Simulation summary

According to rev-vdW-DF2, HBr (Fm-3m, #225) (at 1.5 GPa) has a volume per atom of 13.8 Å^3/atom. When HBr (Cmc21) at ambient pressure is measured, the volume is 23.36 Å³/atom (diffraction). According to DFT (r2SCAN), antiperovskite Ti3InN (+1% biaxial strain in the (001) plane) has a volume per atom of 14.7 Å^3/atom. According to hybrid DFT (HSE06), W2AlC (P63/mmc) has a volume per atom of 13.1 Å^3/atom. According to DFT (PBEsol), MgIn3 (Pm-3m, #221) has a volume per atom of 23.8 Å^3/atom. At the PET-OMat-S (machine-learned potential) level, ordered Hf0.5Ti0.5O2 (P-421m, #113) shows a volume per atom of 11.7 Å^3/atom. According to DFT-LDA, Co2PtPd (P4/mmm, #123) (-0.5% uniaxial strain along [001]) has a volume per atom of 12.4 Å^3/atom. At the DFT (r2SCAN) level, WPd4 (I4/m) shows a volume per atom of 14.8 Å^3/atom. According to DFT (r2SCAN), Sr2IrH5 (I4mm, #107) has a volume per atom of 13.9 Å^3/atom.